According to DFT (r2SCAN), ordered ZnGe<sub>0.5</sub>Si<sub>0.5</sub>P<sub>2</sub> [I-4, tetragonal] has a volume per atom of 19.4 Å³/atom. At the DFT (r2SCAN) level, Zr<sub>2</sub>Ni<sub>3</sub>Rh<sub>3</sub> [Pmmm, orthorhombic] shows a volume per atom of 14.1 Å³/atom. According to DFT (r2SCAN), Ca5Pt2Sb [I4/mcm] has a volume per atom of 27.5 Å³/atom. At the DFT-PBEsol level, Ce3NpO8 [R-3m] shows a volume per atom of 13.0 Å³/atom. According to hybrid DFT (HSE06), GaAl3As4 [P-43m] has a volume per atom of 22.9 Å³/atom. According to r2SCANh, Zr<sub>8</sub>O<sub>7</sub>Se<sub>8</sub>S [R3, rhombohedral] has a volume per atom of 17.3 Å³/atom. At the r2SCAN+D4 level, BiSc<sub>3</sub>S<sub>6</sub> [C2/c, monoclinic] shows a volume per atom of 23.0 Å³/atom. At the OFR2 level, W<sub>5</sub>N<sub>6</sub> [P6<sub>3</sub>/mcm, hexagonal] shows a volume per atom of 10.5 Å³/atom. In experiments on BaCeO3 (Pnma), the volume is 17.01 Å³/atom (diffraction). At the r2SCAN+rVV10 level, cubic perovskite BaCeO<sub>3</sub> shows a volume per atom of 17.4 Å³/atom. At the DFT-PBEsol level, Sc<sub>4</sub>HfN<sub>5</sub> [Immm, orthorhombic] shows a volume per atom of 11.2 Å³/atom. According to DFT (r2SCAN), Fe<sub>4</sub>Al<sub>3</sub>Si [I4/mmm, tetragonal] has a volume per atom of 11.7 Å³/atom. At the DFT (r2SCAN) level, MoSe [P6<sub>3</sub>/m, hexagonal] shows a volume per atom of 24.2 Å³/atom. As measured, C5H8O4 (P21/c) has a volume of 9.87 Å³/atom (170 K, diffraction). According to r2SCAN+rVV10, C<sub>5</sub>H<sub>8</sub>O<sub>4</sub> [P2<sub>1</sub>/c, monoclinic] has a volume per atom of 9.1 Å³/atom. At the DFT (r2SCAN) level, Ba<sub>3</sub>NbO<sub>6</sub> [P1, triclinic] shows a volume per atom of 17.5 Å³/atom. At the DFT (r2SCAN) level, Sc<sub>2</sub>ZrAg [Fm-3m, cubic] shows a volume per atom of 21.6 Å³/atom. According to r2SCAN+rVV10, Li3LaGa2 [C2/m] has a volume per atom of 19.6 Å³/atom. According to DFT (r2SCAN), Sr<sub>3</sub>Au<sub>4</sub>Al<sub>4</sub> [Immm, orthorhombic] has a volume per atom of 22.2 Å³/atom. At the DFT (r2SCAN) level, ZrReSi [Pnma, orthorhombic] shows a volume per atom of 16.4 Å³/atom. At the r2SCANh level, Y<sub>8</sub>MgSc<sub>18</sub>N<sub>27</sub> [P-3m1, trigonal] shows a volume per atom of 12.3 Å³/atom. As measured, Li3Pb (Fm-3m) has a volume of 18.69 Å³/atom (diffraction). According to DFT (r2SCAN), Li<sub>3</sub>Pb [Fm-3m, cubic] has a volume per atom of 18.5 Å³/atom. At the hybrid DFT (HSE06) level, Ag<sub>2</sub>BeSiO<sub>4</sub> [Pca2<sub>1</sub>, orthorhombic] shows a volume per atom of 11.2 Å³/atom. In the lab, CdSe (P63mc) shows a volume of 28.05 Å³/atom (diffraction). According to r2SCAN+rVV10, cubic CdSe [F-43m, cubic] has a volume per atom of 28.4 Å³/atom. At the DFT (r2SCAN) level, LaIn<sub>3</sub>S<sub>6</sub> [P2<sub>1</sub>/m, monoclinic] shows a volume per atom of 22.6 Å³/atom. At the DFT-PBEsol level, Zr<sub>2</sub>BS MAX phase shows a volume per atom of 16.0 Å³/atom.